LDA predicts that GeBiSb3Te7 (P3m1) has a formation enthalpy of -0.13 eV atom⁻¹.
LDA gives MAX-phase Nb2CGe (remark: doubtful: it includes the strain energy of another functional's geometry) a formation enthalpy of -0.62 eV atom⁻¹.
PET-OMAD-S (machine-learned potential) gives Ta4C3 (R3m) a formation enthalpy of -0.64 eV atom⁻¹.
When GaPd2 (Pnma) is measured, the formation enthalpy is -193.2 kJ/mol (powder, direct synthesis calorimetry). rev-vdW-DF2 gives GaPd2 (P-62m) a formation enthalpy of -0.55 eV atom⁻¹.
r²SCAN+D4 predicts that AlGa2P2As (P3m1) has a formation enthalpy of -0.56 eV atom⁻¹.
Experiment gives NiSi (Pnma) a formation enthalpy of -20.6 kcal/mol (298 K). PBEsol predicts that B31 NiSi has a formation enthalpy of -0.59 eV atom⁻¹.
SevenNet-l3i5 (machine-learned potential) predicts that KScZr2O6 (Amm2) has a formation enthalpy of -2.98 eV atom⁻¹.
SevenNet-l3i5 (machine-learned potential) gives LuScF6 (P2/m) a formation enthalpy of -4.02 eV atom⁻¹.
LDA gives Ga2InScO6 (P-3m1) (remark: doubtful: it includes the strain energy of another functional's geometry) a formation enthalpy of -2.48 eV atom⁻¹.
PBE+D3(BJ) predicts that TiHgO2Cl2 (Pmm2) has a formation enthalpy of -1.62 eV atom⁻¹.
PET-OMAD-S (machine-learned potential) gives Cd2PbSSe2 (P-3m1) a formation enthalpy of -0.50 eV atom⁻¹.
MACE-MPA-0 (machine-learned potential) predicts that TiAlPbLaO6 (F-43m) has a formation enthalpy of -2.93 eV atom⁻¹.
MACE-MPA-0 (machine-learned potential) predicts that BaPbNb2O6 (P4/mmm) has a formation enthalpy of -2.50 eV atom⁻¹.
LDA gives NaYCdN2 (P-4m2) a formation enthalpy of -0.52 eV atom⁻¹.
r2SCAN predicts that Mo2GeSi3 (Aem2) has a formation enthalpy of -0.35 eV atom⁻¹.
r²SCAN+rVV10 gives BiSbTe3 (P2_1/m) (remark: doubtful: it includes the strain energy of another functional's geometry) a formation enthalpy of -0.19 eV atom⁻¹.
When SiC (3C, F-43m) is measured, the formation enthalpy is -64 kJ/mol. r2SCAN predicts that SiC (Pmm2) has a formation enthalpy of 0.49 eV atom⁻¹.
PBEsol gives HfAl2BaO6 (P4/mmm) a formation enthalpy of -3.01 eV atom⁻¹.
PBEsol gives Al2CuAg2Ir (P-4m2) a formation enthalpy of -0.07 eV atom⁻¹.
LDA predicts that WNbS4 (P-6m2) has a formation enthalpy of -1.30 eV atom⁻¹.
In the lab, GeS (orthorhombic, Pnma) shows a formation enthalpy of -69 kJ/mol. optB88-vdW gives GeS (F-43m) (remark: doubtful: it includes the strain energy of another functional's geometry) a formation enthalpy of -0.08 eV atom⁻¹.
PET-OMAD-S (machine-learned potential) predicts that SrKCl3 (P4/mbm) has a formation enthalpy of -2.28 eV atom⁻¹.
PBEsol gives Zn2CdMgO4 (P3m1) (P3m1-type order, 20% pairs of dissimilar atoms) a formation enthalpy of -1.65 eV atom⁻¹.
PW91 predicts that Zn2SnO3 (Imm2) (remark: doubtful: it includes the strain energy of another functional's geometry) has a formation enthalpy of -1.40 eV atom⁻¹.
r2SCAN predicts that Cd2PCl (P4mm) (remark: doubtful: it includes the strain energy of another functional's geometry) has a formation enthalpy of -0.43 eV atom⁻¹.
SevenNet-0 (machine-learned potential) gives Ge3Zr2TiO9 (Amm2) a formation enthalpy of -2.28 eV atom⁻¹.
r2SCAN gives Zr2SiGe (C2/m) a formation enthalpy of -0.61 eV atom⁻¹.
PBE gives Na4TeO5 (P-1) (remark: doubtful: it includes the strain energy of another functional's geometry) a formation enthalpy of -1.36 eV atom⁻¹.
PET-OMat-S (machine-learned potential) gives L21 CuNi2Sb a formation enthalpy of -0.08 eV atom⁻¹.
PBE predicts that Ca2AsF (R-3m) has a formation enthalpy of -1.97 eV atom⁻¹.
LDA predicts that monoclinic TaTe2 (C2/m) (remark: doubtful: it includes the strain energy of another functional's geometry) has a formation enthalpy of -0.35 eV atom⁻¹.
When TaFe2 (P63/mmc) is measured, the formation enthalpy is -13.8 kcal/mol (298 K). SCAN gives TaFe2 (P63/mmc) (remark: doubtful: it includes the strain energy of another functional's geometry) a formation enthalpy of -0.11 eV atom⁻¹.